Simulation summary

With optB88-vdW, we obtain for ReWMoO9 (P3m1, no. 156) an atomic volume of 14 Å^3/atom. Calculations on SnSi2 (Cm) with DFT (PBEsol) yield an atomic volume of 24 Å^3/atom. Calculations on Cd3ZnTe3Se (Amm2) with Stillinger-Weber (force field) yield an atomic volume of 31 Å^3/atom. With DFT (PBEsol), we obtain for ZrTiGe2O8 (Immm, no. 71) an atomic volume of 11 Å^3/atom. Calculations on CoPdGe (P4/nmm, no. 129) with DFT (PBEsol) yield an atomic volume of 13 Å^3/atom. With PET-MAD-S 1.6+D3(BJ) (machine-learned potential), we obtain for In2TeSe (Cm) an atomic volume of 32 Å^3/atom. Calculations on ZnTe (F-43m) with MACE-MPA-0 (machine-learned potential) yield an atomic volume of 30 Å^3/atom. Experimentally, it has a volume of 28.22 Å³/atom (diffraction). With PET-MAD-S 1.6 (machine-learned potential), we obtain for AlIn (P4/mmm, no. 123) an atomic volume of 21 Å^3/atom. Calculations on NaLiB2O4 (Pc) with DFT (PBEsol) yield an atomic volume of 10 Å^3/atom. With DFT (LDA), we obtain for CeFe2Si2 (I4/mmm, no. 139) an atomic volume of 15 Å^3/atom. Calculations on MoReS2Se2 (Cm, no. 8) with PBE+D3(BJ) yield an atomic volume of 18 Å^3/atom. With DFT (PBEsol), we obtain for InAl4Sb5 (R3m, no. 160) an atomic volume of 30 Å^3/atom. Calculations on ZrTiGe2 (P-6m2, no. 187) with PET-OMat-S (machine-learned potential) yield an atomic volume of 19 Å^3/atom. Calculations on zinc-blende ZnS with MACE-MPA-0 (machine-learned potential) yield an atomic volume of 20 Å^3/atom. Measurements on it find a volume of 20.51 Å³/atom (diffraction). Calculations on Cd8Te3Se5 (Cm) with bond-order (force field) yield an atomic volume of 30 Å^3/atom. With vdW-DF-C09, we obtain for orthorhombic germanium(II) sulfide (Pnma, no. 62) an atomic volume of 20 Å^3/atom. When it is measured, the volume is 20.48 Å³/atom (diffraction).